Mg2ZnCdSe4 [Cm], +3% biaxial strain parallel to (010) by PBEsol => softest optical mode frequency at q = 0 (negative if unstable) 45.06 1/cm
YAg [Pm-3m] by r2SCAN => a-axis lattice constant 3.625 Å, theoretical density 6.861 g/cm3, average distance from each atom to its closest neighbor 3.139 Å; vs measured: a = 3.619 Å (300 K)
1T-palladium diselenide, applied [0001]–[1-100] shear of +1.5% by PET-OMat-S (machine-learned potential) => softest optical mode frequency at q = 0 (negative if unstable) 119.2 1/cm
orthorhombic Sb2Se3 [Pnma], +2% uniaxial strain along [001], other dimensions held by r2SCAN+D3(BJ) (remark: without LO-TO splitting) => maximum zone-center phonon frequency (no LO-TO splitting) 233 1/cm; vs measured: unstrained Sb2Se3 (orthorhombic Pbnm, Pnma): highest zone-centre phonon = 213.3 cm⁻¹ (single crystal, Raman spectroscopy)
Sc4Se3STe2 [C2], (010) plane strained biaxially by +2%, remaining dimensions unchanged by r2SCAN (remark: without LO-TO splitting) => maximum zone-center phonon frequency (no LO-TO splitting) 282 1/cm
Nb4B2SnP [P-6m2] by r2SCAN => formation energy -0.7 eV per atom
SrLaFe2O6 [Fm-3m] by PBEsol => Poisson's ratio from the Hill-averaged bulk and shear moduli 0.268, vL (polycrystal) 6.927 km/s, transverse elastic wave velocity in the polycrystal 3.901 km/s, θD^el 582.2 K
Ca2CdH6 [Fm-3m] by PET-OMAD-S (machine-learned potential) => vL (polycrystal) 4.869 km/s, transverse elastic wave velocity in the polycrystal 2.686 km/s, θD^el 403.9 K